Computed values

According to PBEsol, La₂Ni₃ [Cmce] (-1% [001] uniaxial strain) has a volume of 18.3 Å³/atom. When unstrained La2Ni3 (Cmce) is measured, the volume is 19.68 Å³/atom (diffraction).

At the PET-OMat-S+D3(BJ) (machine-learned potential) level, BeCuGaSe₃ [Cc] shows a volume of 19.9 Å³/atom.

At the PET-OMat-S (machine-learned potential) level, Mo₂CoPtAl₈ [R3] ((101̄0) biaxial strain, ε = -4.5%) shows a volume of 14.3 Å³/atom.

At the r²SCAN level, FeMn₃Ni₃ [R3m] shows a volume of 10.3 Å³/atom.

According to PBEsol, Fe₇Pd₉ [I4/mmm] (remark: not the ground state) has a volume of 13.4 Å³/atom.

According to PBEsol, MnCo₇ [Fm3̄m] ((110) biaxial strain, ε = -0.5%) has a volume of 10.4 Å³/atom.

According to EAM (force field), Mo₁₆AgAu [C2/m] (-1.6% [100] uniaxial strain) has a volume of 15.8 Å³/atom.

At the r²SCAN level, Sn₃Sb₄ [P4̄3m] (at 2 GPa) shows a volume of 33.1 Å³/atom.

According to SevenNet-l3i5 (machine-learned potential), TbCuAs2 [P4/nmm] (+0.75% biaxial strain in the (001) plane) has a volume of 19.1 Å³/atom. Experiment gives unstrained TbCuAs2 (P4/nmm) a volume of 18.83 Å³/atom (293 K, diffraction).

At the MACE-MPA-0 (machine-learned potential) level, SrLaSn₄ [P2/m] shows a volume of 31.5 Å³/atom.

At the PBEsol level, ScCuZnAl [F-43m] shows a volume of 15.0 Å³/atom.

According to rev-vdW-DF2, Cd₂Al₂Se₃Te₂ [P3̄m1] ((0001) biaxial strain, ε = -1.5%) has a volume of 27.0 Å³/atom.

According to LDA, rocksalt ZnS [Fm3̄m] (NaCl-type starting structure) has a volume of 15.2 Å³/atom. In experiments on ZnS (4-layer polytype, P63mc), the volume is 19.81 Å³/atom (diffraction).

At the SCAN+rVV10 level, HfMnPt₂ [P4/mmm] shows a volume of 15.1 Å³/atom.

According to HSE06, Ga₄SnSb₂Te [Fmm2] has a volume of 29.5 Å³/atom.

At the r2SCAN+D3(BJ) level, C₆H₉FO₄ [P2₁2₁2₁] (at 4 GPa) shows a volume of 7.3 Å³/atom. In the lab, C6H9FO4 (P212121) at ambient pressure shows a volume of 8.98 Å³/atom (150 K, diffraction).

According to HSE06+D3(BJ), TiWS₂Se₂ [P3̄m1] ((0001) biaxial strain, ε = +0.5%) has a volume of 18.7 Å³/atom.

According to SG4, Cu3Sn [P63/mmc] has a volume of 13.9 Å³/atom. Measurements on Cu3Sn (Cmcm) find a volume of 14.28 Å³/atom (293 K, diffraction).

At the MACE-MPA-0+D3(BJ) (machine-learned potential) level, wolframite-type GaTaO₄ ((001) biaxial strain, ε = +2%) shows a volume of 11.1 Å³/atom.

According to MACE-MPA-0 (machine-learned potential), Ga₃BN₃P [Cm] (at 9 GPa) has a volume of 11.3 Å³/atom.

At the Stillinger-Weber (force field) level, HgZnSSe [R3m] (-1.5% biaxial strain in the (0001) plane) shows a volume of 23.4 Å³/atom.

According to HISS, Rh3Ni3Ru2Al8 [P4/mmm] (-0.5% biaxial strain in the (001) plane) has a volume of 12.4 Å³/atom.

At the Stillinger-Weber (force field) level, ordered Hg₀.₂Zn₀.₈Te [R3m] (+1% [0001] uniaxial strain) shows a volume of 29.5 Å³/atom.

According to PBEsol, Ta₃Nb₄C₂N₅ [R3m] (at 12 GPa) has a volume of 10.3 Å³/atom.

At the mBEEF level, Sr₂CuH₆ [P3̄m1] shows a volume of 11.6 Å³/atom.

According to r²SCAN, V₃Re₂Al [P4/mmm] has a volume of 14.0 Å³/atom.

According to HSE06+D3, C₅H₁₄ClN₃ [P2₁/c] (at 4 GPa) has a volume of 7.2 Å³/atom. As measured, C5H14ClN3 (P21/c) at ambient pressure has a volume of 8.96 Å³/atom (143 K, diffraction).

At the optB88-vdW level, SrO [P6₃/mmc] shows a volume of 20.5 Å³/atom. In experiments on SrO (Fm-3m), the volume is 14.99 Å³/atom (diffraction).

At the PBEsol level, Co₃PtPd₃Al [C2/c] shows a volume of 13.1 Å³/atom.

According to HSE06, InPS₃ [Immm] has a volume of 26.0 Å³/atom.

At the PET-OMat-S+D3(BJ) (machine-learned potential) level, BiBr₃ [P2₁/c] shows a volume of 35.4 Å³/atom. Experiment gives BiBr3 (C2/m) a volume of 36.37 Å³/atom (diffraction).

At the EAM (force field) level, Pd6AuCu [P4/mmm] (-2.4% uniaxial strain along [001]) shows a volume of 14.7 Å³/atom.